- Sn₃Cu₂AuPd₆ [Pmmm, #47], Ga at the Cu position (GaCu), with 12.5% gallium: r²SCAN unit-cell edge length a 3.785 Å, lattice constant b 4.130 Å, cell parameter along the c axis 12.26 Å, mean dopant–neighbour distance over the 12 closest atoms 2.806 Å, ΔV/V (per-atom volumes) 0.773 %
- Cu₂NiCo [P6̄m2, #187]: r²SCAN unit-cell edge length a 2.475 Å, cell parameter along the c axis 8.349 Å, ρ 9.178 g cm⁻³, mean NN distance 2.475 Å, minimum interatomic distance 2.475 Å
- HgCu₂SiS₄ [Pmn2₁, #31], Sn at the Cu position (SnCu), 1 out of 8: r²SCAN unit-cell edge length a 7.740 Å, lattice constant b 6.588 Å, cell parameter along the c axis 6.317 Å, mean dopant–neighbour distance over the 4 closest atoms 2.724 Å, ΔV/V (per-atom volumes) 4.720 %
- Hf6GeAs2 [P-62m]: r²SCAN unit-cell edge length a 7.225 Å, cell parameter along the c axis 3.815 Å, ρ 12.46 g cm⁻³, mean NN distance 2.753 Å, minimum interatomic distance 2.645 Å
- C15 Al₂Sc [Fd3̄m, #227], Hf at the Sc position (HfSc), 1 out of 8: r²SCAN unit-cell edge length a 7.536 Å, mean dopant–neighbour distance over the 16 closest atoms 3.142 Å, ΔV/V (per-atom volumes) -0.772 %
- Zn₂AuPd₆ [Fmmm, #69]: r²SCAN unit-cell edge length a 4.080 Å, lattice constant b 10.66 Å, cell parameter along the c axis 12.29 Å, ρ 12.01 g cm⁻³, mean NN distance 2.659 Å, minimum interatomic distance 2.646 Å
- LuRa₂SbO₆ [Fm3̄m, #225], Ba at the Ra position (BaRa), with 7.14% barium: HSE unit-cell edge length a 8.438 Å, mean dopant–neighbour distance over the 12 closest atoms 2.967 Å, ΔV/V (per-atom volumes) -0.217 %
- MnB [Cmcm, #63]: r²SCAN unit-cell edge length a 2.972 Å, lattice constant b 7.623 Å, cell parameter along the c axis 2.945 Å [observed: a = 3.01, b = 7.639, c = 2.942 Å (single crystal, single-crystal X-ray diffraction, on the paper's own axes)]
- ordered Hg₀.₅Zn₀.₅SnSb₂ [I4̄, #82], Al at the Sn position (AlSn) (site 2 of 2), 1 out of 8: r²SCAN unit-cell edge length a 6.387 Å, cell parameter along the c axis 12.82 Å, mean dopant–neighbour distance over the 4 closest atoms 2.693 Å, ΔV/V (per-atom volumes) -1.594 %
- Al₅PtCo₂Ir₂ [P1̄, #2], Si at the Al position (SiAl) (next to 6 Al, 3 Co, 4 Ir and 1 Pt), 1 out of 15: r²SCAN unit-cell edge length a 4.017 Å, lattice constant b 5.144 Å, cell parameter along the c axis 6.957 Å, mean dopant–neighbour distance over the 14 closest atoms 2.714 Å, ΔV/V (per-atom volumes) -0.241 %
- ordered GeS₀.₅Se₀.₅ [P3m1, #156], As at the Se position (AsSe), 1 out of 9: rVV10 unit-cell edge length a 3.762 Å, cell parameter along the c axis 7.929 Å, mean dopant–neighbour distance over the 3 closest atoms 2.576 Å, ΔV/V (per-atom volumes) -1.193 %
- In3Ga2AlGeSb5 [Fmm2], middle pair: r²SCAN unit-cell edge length a 8.701 Å, lattice constant b 8.876 Å, cell parameter along the c axis 38.37 Å, minimum Ge–Ge separation 6.309 Å
- Mn4Co5Ga [P4/mmm], Ni substituting for Co (next to 6 Co and 8 Mn), 1 in 20: r²SCAN unit-cell edge length a 2.854 Å, cell parameter along the c axis 14.23 Å, mean dopant–neighbour distance over the 14 closest atoms 2.641 Å, ΔV/V (per-atom volumes) 0.471 %
- Cd4ZnS4Te [R3m]: r²SCAN unit-cell edge length a 4.171 Å, cell parameter along the c axis 51.66 Å
- Ga₂CuAu₄ [Pbam, #55]: r²SCAN unit-cell edge length a 6.099 Å, lattice constant b 12.06 Å, cell parameter along the c axis 3.167 Å, ρ 14.13 g cm⁻³, mean NN distance 2.587 Å, minimum interatomic distance 2.544 Å
- Cs3RbCu2As2 [Pm], Ba substituting for Rb, 1 in 4: r²SCAN unit-cell edge length a 6.279 Å, lattice constant b 6.364 Å, cell parameter along the c axis 7.298 Å, mean dopant–neighbour distance over the 12 closest atoms 3.794 Å, ΔV/V (per-atom volumes) -0.865 %
- Hf2Ge [I4/mcm], Mg substituting for Hf, 1 in 16: r²SCAN unit-cell edge length a 6.608 Å, cell parameter along the c axis 5.290 Å, mean dopant–neighbour distance over the 15 closest atoms 3.224 Å, ΔV/V (per-atom volumes) 0.272 %
- ordered In₀.₆₂₅Ga₀.₃₇₅Te₀.₁₂₅Se₀.₈₇₅ [P3m1, #156]: r2SCAN+D3(BJ) unit-cell edge length a 3.953 Å, cell parameter along the c axis 33.59 Å
- stannite-type SnHgCu₂Se₄, Ru at the Cu position (RuCu), 1 out of 8: r²SCAN unit-cell edge length a 5.903 Å, cell parameter along the c axis 11.44 Å, mean dopant–neighbour distance over the 4 closest atoms 2.386 Å, ΔV/V (per-atom volumes) 0.925 %
- Pd₄Sr₂GeAs₃ [C222, #21], Ba at the Sr position (BaSr), 1 out of 6: r²SCAN unit-cell edge length a 6.262 Å, lattice constant b 6.271 Å, cell parameter along the c axis 10.22 Å, mean dopant–neighbour distance over the 16 closest atoms 3.409 Å, ΔV/V (per-atom volumes) 1.015 %
- TlPd₂Se₃ [P3̄m1, #164], Al at the Tl position (AlTl), with 25% aluminum: r²SCAN (remark: doubtful: two programs disagree under PBEsol) unit-cell edge length a 7.483 Å, cell parameter along the c axis 5.384 Å, mean dopant–neighbour distance over the 6 closest atoms 2.746 Å, ΔV/V (per-atom volumes) -8.163 %
- Al₂Mo₃Ti₃ [R32, #155], W at the Mo position (WMo), 1 out of 12: r²SCAN unit-cell edge length a 7.102 Å, cell parameter along the c axis 8.623 Å, mean dopant–neighbour distance over the 14 closest atoms 2.895 Å, ΔV/V (per-atom volumes) 0.056 %
- La5Ru3Al2 [I213]: r²SCAN unit-cell edge length a 9.950 Å
- chalcopyrite CuAlS2 [I-42d], Cr substituting for Al, 1 in 10: r²SCAN unit-cell edge length a 5.271 Å, cell parameter along the c axis 10.59 Å, mean dopant–neighbour distance over the 4 closest atoms 2.315 Å, ΔV/V (per-atom volumes) 0.188 %
- Ca₂TeF₂ [I4/mmm, #139], Na at the Ca position (NaCa), 1 out of 10: r²SCAN unit-cell edge length a 3.936 Å, cell parameter along the c axis 12.65 Å, mean dopant–neighbour distance over the 4 closest atoms 2.358 Å, ΔV/V (per-atom volumes) 0.458 %
- SnW2MoS8 [Pmm2], Sb substituting for W (site 1 of 2), 1 in 4: r2SCAN+D3(BJ) unit-cell edge length a 3.338 Å, lattice constant b 12.05 Å, cell parameter along the c axis 5.995 Å, mean dopant–neighbour distance over the 6 closest atoms 2.594 Å, ΔV/V (per-atom volumes) 4.367 %
- Pd6NiCu [P4/mmm], Al substituting for Ni, 1 in 4: r²SCAN unit-cell edge length a 3.843 Å, cell parameter along the c axis 7.661 Å, mean dopant–neighbour distance over the 12 closest atoms 2.708 Å, ΔV/V (per-atom volumes) 0.378 %
- Ga₂SrTe₄ [Cccm, #66]: r²SCAN unit-cell edge length a 6.774 Å, lattice constant b 11.79 Å, cell parameter along the c axis 11.85 Å, ρ 5.173 g cm⁻³, mean NN distance 2.756 Å, average distance between Sr and its 8 nearest neighbours 3.507 Å [observed: a = 6.74, b = 11.621, c = 11.634 Å (diffraction, on the paper's own axes)]
- BiIn [P4/nmm, #129], Lu at the In position (LuIn), with 12.5% lutetium: GGA-PBEsol unit-cell edge length a 4.959 Å, cell parameter along the c axis 4.692 Å, mean dopant–neighbour distance over the 12 closest atoms 3.438 Å, ΔV/V (per-atom volumes) -1.163 %
- MoCoSr₂O₆ [I4/m, #87]: r²SCAN unit-cell edge length a 5.493 Å, cell parameter along the c axis 8.124 Å, ρ 5.774 g cm⁻³, mean NN distance 2.069 Å, average distance between Sr and its 12 nearest neighbours 2.795 Å [observed: a = 5.565, c = 7.948 Å (tetragonal double perovskite, 298 K, neutron powder diffraction)]
- Al₅GaAs₃Sb₃ [P3m1, #156]: r²SCAN unit-cell edge length a 8.387 Å, cell parameter along the c axis 20.57 Å
- WMo3STe7 [Cm]: r2SCAN+rVV10 unit-cell edge length a 28.85 Å, lattice constant b 3.493 Å, cell parameter along the c axis 6.043 Å